Computed values

At the HSE06 level, tetragonal Pt$_2$CdGa (space group P4/mmm, #123) shows a computed VBM–CBM gap of 0.0 eV.
At the MS1 level, MgPbS2 (space group C2/m) shows a mean atomic volume of 22 Å3/atom.
According to PBEsol, WPtAg (space group P4/nmm) (-1.2% biaxial strain in the (001) plane) has a mean atomic volume of 15 Å3/atom.
At the PBEsol level, monoclinic TaNbC (space group Cm, #8) shows a polycrystalline longitudinal sound velocity of 6.293 km/s, a polycrystalline transverse sound velocity of 3.488 km/s and a Debye temperature from elastic constants of 483.8 K.
At the PBEsol level, monoclinic Bi$_4$AsPSe$_3$S (space group Cm, #8) shows a K$_0$ of 39 GPa.
According to PET-OMAD-S (machine-learned potential), tetragonal Cs$_2$MgCl$_4$ (space group I4/mmm, #139) has a mean atomic volume of 30 Å3/atom. As measured, Cs2MgCl4 (Pnma) has a volume of 34.72 Å³/atom (diffraction).
According to SevenNet-l3i5 (machine-learned potential), tetragonal V$_2$Pd$_5$Pt (space group I4/mmm, #139) (remark: not the ground state) has a mean atomic volume of 15 Å3/atom.
At the PBEsol level, ordered CsAsTe0.5S0.5Se2 (space group P1) (remark: without LO-TO splitting) shows a maximum zone-center phonon frequency (no LO-TO splitting) of 289 1/cm.
According to r2SCAN+SOC, orthorhombic PtGe (space group Imm2, #44) has a computed VBM–CBM gap of 0.0 eV. In the lab, PtGe (Pnma) shows a band gap of 0 eV (a metal, no gap).
At the PET-OMat-S (machine-learned potential) level, rhombohedral Cd$_4$HgSe$_5$ (space group R3m, #160) (at 8 GPa) (remark: without LO-TO splitting) shows a maximum zone-center phonon frequency (no LO-TO splitting) of 220 1/cm.
According to PBEsol+DMFT, hexagonal Sc$_3$RuRh$_2$Ga$_3$ (space group P-62m, #189) has a computed VBM–CBM gap of 0.0 eV.
At the PBEsol level, triclinic Li$_2$ScTlS$_2$Se$_2$ (space group P1, #1) (-2.25% uniaxial strain along [010]) shows a lowest Γ-point phonon frequency excluding acoustic modes (imaginary reported as negative) of 55.79 1/cm.
At the PBEsol level, alpha-B (space group R-3m) (+0.75% uniaxial strain along [11-20]) shows a mean atomic volume of 7 Å3/atom. Experiment gives unstrained B (R-3m) a volume of 7.32 Å³/atom (diffraction).
According to DD-RSH-CAM, trigonal GaAlAs$_2$ (space group P3m1, #156) (+1% biaxial strain in the (0001) plane) has a computed VBM–CBM gap of 1.5 eV.
At the HISS level, orthorhombic MoPd$_2$ (space group Immm, #71) shows a computed VBM–CBM gap of 0.0 eV.
According to PET-OMat-S (machine-learned potential), La2AlGaO6 (space group R-3) has a mean atomic volume of 12 Å3/atom.
According to PBEsol, CuAl2-type Ta$_2$Ni (+3% biaxial strain in the (001) plane) has a mean atomic volume of 16 Å3/atom. Experiment gives unstrained Ta2Ni (I4/mcm) a volume of 15.55 Å³/atom (diffraction).
According to MACE-MPA-0+D3(BJ) (machine-learned potential), orthorhombic Mg$_3$HfTi$_2$Ir$_3$Ga$_3$ (space group Imm2, #44) has a polycrystalline transverse sound velocity of 2.397 km/s and a Debye temperature from elastic constants of 324.9 K.
At the MACE-MPA-0 (machine-learned potential) level, Sc3Ni2Zn (space group P4/mmm) shows a ΔE$_f$ of -0.5 eV/atom.
At the MACE-MPA-0 (machine-learned potential) level, orthorhombic VWRhPt (space group Pmmm, #47) shows a lowest Γ-point phonon frequency excluding acoustic modes (imaginary reported as negative) of 98.52 1/cm.
According to PBEsol, orthorhombic MgCd$_2$HgSe$_4$ (space group Amm2, #38) has a K$_0$ of 50 GPa.
According to BEEF-vdW, Sr2ScNbO6 (space group Fm-3m) has a Hill shear modulus of 89.98 GPa, a modulus of elasticity (Hill average) of 223.9 GPa, a C$_{11}$ of 286.5 GPa, a C$_{12}$ of 75.64 GPa and a C$_{44}$ of 80.94 GPa.
At the vdW-DF-cx level, trigonal HfCrSi$_2$C$_4$ (space group P3m1, #156) shows a largest local magnetic moment (spin contribution) of 1.843 μB.
At the optB88-vdW level, cubic OsPdBi (space group F-43m, #216) shows a C$_{44}$ of 21.32 GPa, a Poisson's ratio (Voigt–Reuss–Hill average) of 0.448, a polycrystalline longitudinal sound velocity of 3.267 km/s, a polycrystalline transverse sound velocity of 1.002 km/s and a Debye temperature from elastic constants of 122.3 K.
According to r2SCAN+D4, monoclinic Cs$_2$Au$_2$Zn$_2$TeSe$_3$ (space group Cm, #8) has a mean atomic volume of 30 Å3/atom.
At the PET-OMat-S (machine-learned potential) level, orthorhombic MnPd$_5$ (space group Cmmm, #65) shows a ΔE$_f$ of -0.2 eV/atom.
At the r2SCAN level, trigonal Al$_6$PAs$_3$Sb$_2$ (space group P3m1, #156) shows a ΔE$_f$ of -0.5 eV/atom.
At the HSE06 level, Hf2CrN3 (space group Immm) (-0.75% biaxial strain in the (001) plane) shows a density of electronic states g(E) within roughly 0.2 eV on either side of the Fermi level of 0.169 states/eV per atom, a spin polarisation in the vicinity of the Fermi level of -11.46 %, a largest local magnetic moment (spin contribution) of 2.916 μB, an E(ε) − E(0) of 2.030 meV/atom and a mean in-plane stress σ$_∥$ (positive = tensile) of -4.090 GPa.
At the LDA level, orthorhombic Ni$_2$CuAl$_3$ (space group Cmmm, #65) shows a density of electronic states g(E) within roughly 0.2 eV on either side of the Fermi level of 0.269 states/eV per atom.
According to PET-MAD-S 1.6 (machine-learned potential), cubic MgZr$_3$C (space group Pm-3m, #221) has a ΔE$_f$ of -0.4 eV/atom.
According to HSE06, LaIrGe (space group P-6m2) has a mean atomic volume of 22 Å3/atom.
At the HSE06 level, cubic Mg$_3$BeTe$_4$ (space group P-43m, #215) (remark: doubtful: it includes the strain energy of another functional's geometry) shows an energy relative to the composition-weighted average of BeTe and MgTe in their F-43m forms of 41.18 meV/atom.